{"formula": "C54 Al2Ru", "case": "pressurized to 2 GPa", "xc": "PBEsol", "volume [Å³/atom]": 13.6}
{"formula": "Cs4CuKO2Se", "sg": "P4/mmm", "xc": "PBEsol", "volume [Å³/atom]": 33.4}
{"formula": "tin dioxide", "sg": "Pbca", "case": "under biaxial strain of +1% in the (001) plane", "xc": "r2SCAN", "volume [Å³/atom]": 11.1, "measured": "unstrained SnO2 (P42/mnm): volume 11.91 Å³/atom (diffraction)"}
{"formula": "Sb4Sc7Zr", "sg": "I-42m", "xc": "PET-OMat-S (machine-learned potential)", "volume [Å³/atom]": 23.5}
{"formula": "F6InZn", "sg": "R-3", "xc": "r2SCAN+D3(BJ)", "volume [Å³/atom]": 12.9}
{"formula": "alpha-carbon monoxide", "case": "pressurized to 1 GPa", "xc": "r2SCAN+D3(BJ)", "volume [Å³/atom]": 17.6}
{"formula": "Cl2La2SSe", "sg": "Pmn2_1", "xc": "PBEsol", "volume [Å³/atom]": 23.6}
{"formula": "Pt5Zn", "sg": "Cmmm", "xc": "BLYP", "volume [Å³/atom]": 16.3}
{"formula": "chalcopyrite-type CuN2P", "case": "under uniaxial strain of +2.4% in the [001] direction", "xc": "PET-OMat-S (machine-learned potential)", "volume [Å³/atom]": 9.8}
{"formula": "ordered Mg0.5Zn0.5GeAs2", "sg": "I-4", "xc": "r2SCAN", "volume [Å³/atom]": 23.6}
{"formula": "Cs4TlCl5", "sg": "I4", "xc": "r2SCAN+SOC", "volume [Å³/atom]": 41.0}
{"formula": "AsPO4", "sg": "Cmcm", "xc": "r2SCAN", "volume [Å³/atom]": 13.3, "measured": "AsPO4 (Pnma): volume 12.71 Å³/atom (diffraction)"}
{"formula": "AlGa2N3", "sg": "P3m1", "xc": "rVV10", "volume [Å³/atom]": 11.6}
{"formula": "ThSi2-type YSi2", "sg": "I41/amd", "case": "-3% uniaxial strain along [100]", "xc": "HISS", "volume [Å³/atom]": 18.7, "measured": "unstrained YSi2 (P6/mmm): volume 17.53 Å³/atom (diffraction)"}
{"formula": "FeSc5Te6", "sg": "P-31m", "xc": "PET-OMat-S (machine-learned potential)", "volume [Å³/atom]": 25.3}
{"formula": "low cristobalite (silica)", "xc": "non-SCC DFTB (tight binding)", "volume [Å³/atom]": 13.5, "measured": "volume 14.11 Å³/atom (10 K, diffraction)"}